DFT results

We ran LDA on TaHfC2 (P-3m1) and found that its B0 is 282 GPa.

Measurements on CuAl2 (I4/mcm) find a volume of 14.96 Å³/atom (diffraction). We ran EAM (force field) on CuAl2 (Cmcm) and found that its volume is 15.3 Å3/atom.

When ZnKSb (P63/mmc) is measured, the volume is 31.24 Å³/atom (diffraction). We ran PET-MAD-S 1.6 (machine-learned potential) on ZnKSb (P-6m2, hexagonal) and found that its volume is 31.3 Å3/atom.

When L12 SnPt3 (Pm-3m, cubic) (at a pressure of 8 GPa) is calculated with PBEsol, the theoretical band gap is 0.00 eV.

We ran WC on ZnKP (P-6m2, hexagonal) (lattice fixed to that of KZnAs) and found that its hole effective mass (harmonic mean over directions) is 0.206 m₀.

We ran Tersoff (force field) on zinc-blende ZnO (+4.5% biaxial strain in (111), no Poisson relaxation) and found that its elastic strain energy is 44.72 meV/atom and its mean in-plane normal stress in the tension-positive convention is 12.32 GPa.

We ran PBEsol on Ti3Ta3Al2 (R32) and found that its c33 is 196.6 GPa, its c44 is 73.30 GPa, its polycrystalline Poisson's ratio ν (Hill average) is 0.339, its aggregate compressional wave velocity VP is 4.897 km/s, its transverse elastic wave velocity in the polycrystal is 2.417 km/s and its Debye temperature from elastic constants is 316.8 K.

When LaCl3 (Fm-3m) is calculated with PET-OMat-S (machine-learned potential), the volume is 22.6 Å3/atom.

When Na2IBr (P4/mmm) is calculated with PBEsol, the ρ_calc is 3.525 g/cm^3, the mean distance to the closest neighbouring atom is 3.094 angstrom, the average distance d_avg from I to the 6 nearest atoms is 3.099 angstrom and the average distance d_avg from Br to the 6 nearest atoms is 3.099 angstrom.

When L12 Au3Pt (Pm-3m, cubic) is calculated with PBEsol (remark: doubtful), the electronic DOS in a window of about ±0.4 eV centered on the Fermi energy is 0.439 states/eV per atom.

When ZrPtGe (Pnma) is measured, the volume is 16.91 Å³/atom (295 K, diffraction). When ZrPtGe (F-43m) is calculated with SCAN, the volume is 19.1 Å3/atom.

When L10 PdAg (P4/mmm) is calculated with r2SCAN, the bulk resistivity at room temperature is 2.1 μΩ-cm.

When HfSiC2 (P3m1, trigonal) is calculated with r2SCAN, the theoretical band gap is 1.53 eV.

When MoMgN2 (P6_3/mmc, hexagonal) (-2% isotropic strain within the (0001) plane) is calculated with PBEsol, the elastic strain energy is 17.78 meV/atom and the mean in-plane normal stress in the tension-positive convention is -15.18 GPa.

In experiments on unstrained CdTe (sphalerite, F-43m), the band gap is 1.5 eV (at Γ). When zinc-blende CdTe (F-43m, cubic) (+0.5% isotropic strain within the (001) plane) is calculated with HSE06@PBE, the theoretical band gap is 1.41 eV.

We ran PBEsol on B2NP (P-4m2) (remark: doubtful: the gap is so narrow that the bands may be inverted) and found that its effective mass of electrons is 0.23 m₀.

When WVC (Pmn2_1, orthorhombic) is calculated with PW91, the theoretical band gap is 0.00 eV.

We ran GFN1-xTB (tight binding) on zinc-blende BP (ε = +2.4% along [111], all other strain components zero) and found that its elastic strain energy is 7.742 meV/atom and its longitudinal stress in uniaxial tension (+) or compression (−) is 8.444 GPa.

When B2 CaPd is calculated with SCAN, the electronic DOS in a window of about ±0.2 eV centered on the Fermi energy is 0.358 states/eV per atom.

When hexagonal La2O2S (at a pressure of 16 GPa) is calculated with PBEsol+D3, the hole effective mass (harmonic mean over directions) is 1.601 m₀.

We ran PBEsol on Al3CuAg (P3m1, trigonal) and found that its bulk resistivity at room temperature is 12.1 μΩ-cm.

In experiments on AlTi (P4/mmm), the resistivity is 31 μΩ cm (295 K). In experiments on AlTi (phase not stated), the resistivity is 48.5 μΩ cm (fused sample). We ran PBEsol on AlTi (P4/nmm, tetragonal) (4:4 superlattice) and found that its ρab (phonon-limited, 300 K) is 24.02 μΩ-cm, its phonon contribution to the c-axis resistivity at room temperature is 66.59 μΩ-cm, its λe-ph is 0.641 and its electron MFP at room temperature is 5.862 nm.

When SnO2 (P42/mnm) is measured, the band gap is 3.5 eV (rutile). When rutile SnO2 (P42/mnm) is calculated with PBEsol, the theoretical minimum direct band gap is 0.877 eV.

When matlockite-type BaFI is calculated with HSE06@PBE, the theoretical minimum direct band gap is 4.823 eV.